Simulation summary

Within r2SCAN shifted to the HSE06 gap, hexagonal NaLiCO3 (P-6, no. 174) is found to have a refractive index at long wavelengths of 1.52, an electronic permittivity of 2.30, a refractive index at 589 nm of 1.53, a birefringence at long wavelengths of 0.153, a birefringence at 589 nm of 0.160 and a Abbe number of 67. Measurements on NaLiCO3 (triclinic) find a size of the birefringence of 0.126 (single crystal, approximate). C6H12Cl6N8O2P6 (P-1) was studied in r2SCAN+rVV10 shifted to the HSE06 gap, where its refractive index at long wavelengths equals 1.72, its electronic permittivity equals 2.95, its refractive index at 589 nm equals 1.74, its birefringence at long wavelengths equals 0.026, its birefringence at 589 nm equals 0.028 and its Abbe number equals 52. Within r2SCAN shifted to the HSE06 gap, tetragonal barium hafnium sulfide BaHfS3 (P4/mbm, no. 127) is found to have a refractive index at long wavelengths of 2.71, an electronic permittivity of 7.34, a refractive index at 589 nm of 3.23, a birefringence at long wavelengths of 0.000, a birefringence at 589 nm of 0.059 and an onset of direct absorption at 1 per μm of 2.00 eV. hexagonal CsLi(NH2)2 (P6222, no. 180) was studied in r2SCAN shifted to the HSE06 gap, where its refractive index at long wavelengths equals 1.68, its electronic permittivity equals 2.84, its refractive index at 589 nm equals 1.71, its birefringence at long wavelengths equals 0.022, its birefringence at 589 nm equals 0.031 and its Abbe number equals 32. Within r2SCAN+U+rVV10 shifted to the HSE06 gap, cubic C3H3LiMnO6 (P213, no. 198) is found to have a refractive index at long wavelengths of 1.55, an electronic permittivity of 2.39, a refractive index at 589 nm of 1.56, a Abbe number of 48, an onset of direct absorption at 1 per μm of 4.94 eV and a calculated onset above band gap of 0.05 eV. triclinic CuGaI3Cl (P1, no. 1) was studied in r2SCAN+rVV10 shifted to the HSE06 gap, where its refractive index at long wavelengths equals 2.09, its electronic permittivity equals 4.37, its refractive index at 589 nm equals 2.19, its birefringence at long wavelengths equals 0.098, its birefringence at 589 nm equals 0.125 and its Abbe number equals 14. monoclinic strontium calcium oxide Sr5CaO6 (C2/m, no. 12) was studied in r2SCAN shifted to the HSE06 gap, where its refractive index at long wavelengths equals 1.82, its electronic permittivity equals 3.33, its refractive index at 589 nm equals 1.86, its birefringence at long wavelengths equals 0.001, its birefringence at 589 nm equals 0.001 and its Abbe number equals 37. K2PdCl2F4 (I4/mmm) was studied in r2SCAN shifted to the HSE06 gap, where its refractive index at long wavelengths equals 1.82, its electronic permittivity equals 3.31, its refractive index at 589 nm equals 1.90, its birefringence at long wavelengths equals 0.327, its birefringence at 589 nm equals 0.426 and its Abbe number equals 12. rhombohedral ZnTi(SO4)3 (R3c, no. 161) was studied in r2SCAN shifted to the HSE06 gap, where its refractive index at long wavelengths equals 1.74, its electronic permittivity equals 3.01, its refractive index at 589 nm equals 1.78, its birefringence at long wavelengths equals 0.008, its birefringence at 589 nm equals 0.011 and its Abbe number equals 21. Within r2SCAN shifted to the HSE06 gap, K3Ca2OsO6 (C2/m) is found to have a refractive index at long wavelengths of 1.92, an electronic permittivity of 3.68, a refractive index at 589 nm of 1.98, a birefringence at long wavelengths of 0.054, a birefringence at 589 nm of 0.066 and a Abbe number of 17. Within r2SCAN+U+rVV10 shifted to the HSE06 gap, rhombohedral rubidium molybdenum chloride Rb2MoCl6 (R-3m, no. 166) is found to have a refractive index at long wavelengths of 1.93, an electronic permittivity of 3.74, a refractive index at 589 nm of 2.03, an onset of direct absorption at 1 per μm of 1.69 eV, a calculated onset above band gap of 0.19 eV and an onset of direct absorption at 10 per μm of 2.63 eV. monoclinic C10H12BrNO2 (P21, no. 4) was studied in r2SCAN+rVV10 shifted to the HSE06 gap, where its refractive index at long wavelengths equals 1.73, its electronic permittivity equals 2.99, its refractive index at 589 nm equals 1.77, its birefringence at long wavelengths equals 0.175, its birefringence at 589 nm equals 0.197 and its Abbe number equals 28. Within r2SCAN shifted to the HSE06 gap, ZnAu2F8 (P4/mcc) is found to have a refractive index at long wavelengths of 1.70, an electronic permittivity of 2.90, a refractive index at 589 nm of 1.73, a birefringence at long wavelengths of 0.108, a birefringence at 589 nm of 0.119 and a Abbe number of 33. Within r2SCAN+rVV10 shifted to the HSE06 gap, orthorhombic thallium cerium copper selenide TlCeCuSe3 (Cmcm, no. 63) is found to have a refractive index at long wavelengths of 3.03, an electronic permittivity of 9.18, a refractive index at 589 nm of 3.83, a birefringence at long wavelengths of 0.321, a birefringence at 589 nm of 0.853 and an onset of direct absorption at 1 per μm of 1.47 eV. Within r2SCAN+rVV10 shifted to the HSE06 gap, rhombohedral cesium cerium actinium sulfide Cs4CeAc3S8 (R-3m, no. 166) is found to have a refractive index at long wavelengths of 1.95, an electronic permittivity of 3.79, a refractive index at 589 nm of 1.99, a birefringence at long wavelengths of 0.054, a birefringence at 589 nm of 0.061 and a Abbe number of 31. rhombohedral Co(OH)F (R3m, no. 160) was studied in r2SCAN+U+rVV10 shifted to the HSE06 gap, where its refractive index at long wavelengths equals 1.60, its electronic permittivity equals 2.55, its refractive index at 589 nm equals 1.61, its birefringence at long wavelengths equals 0.031, its birefringence at 589 nm equals 0.036 and its Abbe number equals 56. HgScPuO6 (P-31c) was studied in r2SCAN shifted to the HSE06 gap, where its refractive index at long wavelengths equals 2.38, its electronic permittivity equals 5.67, its refractive index at 589 nm equals 2.56, its birefringence at long wavelengths equals 0.190, its birefringence at 589 nm equals 0.216 and its onset of direct absorption at 1 per μm equals 2.78 eV. Within r2SCAN shifted to the HSE06 gap + SOC, rhombohedral francium lead fluoride FrPbF3 (R3c, no. 161) is found to have a refractive index at long wavelengths of 1.68, an electronic permittivity of 2.84, a refractive index at 589 nm of 1.73, a birefringence at long wavelengths of 0.002, a birefringence at 589 nm of 0.000 and a Abbe number of 20. C19H17NO2 (P-1) was studied in r2SCAN+rVV10 shifted to the HSE06 gap, where its refractive index at long wavelengths equals 1.74, its electronic permittivity equals 3.04, its refractive index at 589 nm equals 1.77, its birefringence at long wavelengths equals 0.090, its birefringence at 589 nm equals 0.099 and its Abbe number equals 33. Within r2SCAN+rVV10 shifted to the HSE06 gap, monoclinic barium silver selenide Ba2Ag2Se3 (C2/m, no. 12) is found to have a refractive index at long wavelengths of 2.52, an electronic permittivity of 6.36, a refractive index at 589 nm of 2.81, a birefringence at long wavelengths of 0.101, a birefringence at 589 nm of 0.150 and an onset of direct absorption at 1 per μm of 2.19 eV. Within r2SCAN+rVV10 shifted to the HSE06 gap, orthorhombic barium strontium zinc sulfide BaSrZnS3 (Pnma, no. 62) is found to have a refractive index at long wavelengths of 2.22, an electronic permittivity of 4.95, a refractive index at 589 nm of 2.32, a birefringence at long wavelengths of 0.043, a birefringence at 589 nm of 0.051 and a Abbe number of 18. Within r2SCAN shifted to the HSE06 gap + SOC, tetragonal LaTeF (P4/nmm, no. 129) is found to have a refractive index at long wavelengths of 2.75, an electronic permittivity of 7.55, a refractive index at 589 nm of 3.09, a birefringence at long wavelengths of 0.208, a birefringence at 589 nm of 0.272 and an onset of direct absorption at 1 per μm of 1.58 eV. Within r2SCAN shifted to the HSE06 gap, cubic titanium ruthenium telluride TiRuTe (F-43m, no. 216) is found to have a refractive index at long wavelengths of 4.03, an electronic permittivity of 16.3, a refractive index at 589 nm of 5.50, an onset of direct absorption at 1 per μm of 2.04 eV, a calculated onset above band gap of 0.36 eV and an onset of direct absorption at 10 per μm of 2.20 eV. KTlAgBr6 (C2) was studied in r2SCAN+rVV10 shifted to the HSE06 gap, where its refractive index at long wavelengths equals 2.17, its electronic permittivity equals 4.69, its refractive index at 589 nm equals 2.35, its birefringence at long wavelengths equals 0.380, its birefringence at 589 nm equals 0.742 and its onset of direct absorption at 1 per μm equals 1.30 eV. tetragonal KNa2AsO4 (I-42m, no. 121) was studied in r2SCAN shifted to the HSE06 gap, where its refractive index at long wavelengths equals 1.58, its electronic permittivity equals 2.49, its refractive index at 589 nm equals 1.60, its birefringence at long wavelengths equals 0.003, its birefringence at 589 nm equals 0.003 and its Abbe number equals 52. Within r2SCAN+rVV10 shifted to the HSE06 gap, Fr2AgCmBr6 (Fm-3m) is found to have a refractive index at long wavelengths of 1.82, an electronic permittivity of 3.30, a refractive index at 589 nm of 1.85, a Abbe number of 37, an onset of direct absorption at 1 per μm of 5.04 eV and a calculated onset above band gap of 0.95 eV. Within r2SCAN+U shifted to the HSE06 gap, SrMnP2O7 (P21/c) is found to have a refractive index at long wavelengths of 1.63, an electronic permittivity of 2.67, a refractive index at 589 nm of 1.65, a birefringence at long wavelengths of 0.015, a birefringence at 589 nm of 0.015 and a Abbe number of 72. Within r2SCAN shifted to the HSE06 gap, rhombohedral lanthanum magnesium tin oxide La2MgSnO6 (R-3, no. 148) is found to have a refractive index at long wavelengths of 2.00, an electronic permittivity of 4.00, a refractive index at 589 nm of 2.04, a birefringence at long wavelengths of 0.067, a birefringence at 589 nm of 0.070 and a Abbe number of 42. Within r2SCAN shifted to the HSE06 gap, monoclinic cadmium beryllium fluoride CdBe2F6 (C2/c, no. 15) is found to have a refractive index at long wavelengths of 1.39, an electronic permittivity of 1.94, a refractive index at 589 nm of 1.40, a birefringence at long wavelengths of 0.010, a birefringence at 589 nm of 0.011 and a Abbe number of 100. Within r2SCAN+U shifted to the HSE06 gap, triclinic MnCr3(PO4)6 (P1, no. 1) is found to have a refractive index at long wavelengths of 3.03, an electronic permittivity of 9.15, a refractive index at 589 nm of 1.66, a birefringence at long wavelengths of 0.257, a birefringence at 589 nm of 0.542 and an onset of direct absorption at 1 per μm of 1.14 eV. rhombohedral BiFeO3 was studied in r2SCAN+U shifted to the HSE06 gap, where its refractive index at long wavelengths equals 2.47, its electronic permittivity equals 6.10, its refractive index at 589 nm equals 2.61, its birefringence at long wavelengths equals 0.089, its birefringence at 589 nm equals 0.117 and its Abbe number equals 14. Experimentally, it has a size of the birefringence of 0.34 (at 550 nm, optically negative, 297 K, retardation measured on an oblique cut). Experimentally, BiFeO3 (R3c) has a refractive index of 2.91 (at 1550 nm, 298 K, polycrystalline film, spectroscopic ellipsometry). Within r2SCAN+U+rVV10 shifted to the HSE06 gap, C6H18N2O10Te2V2 (P21/c) is found to have a refractive index at long wavelengths of 1.87, an electronic permittivity of 3.51, a refractive index at 589 nm of 1.92, a birefringence at long wavelengths of 0.072, a birefringence at 589 nm of 0.088 and a Abbe number of 26.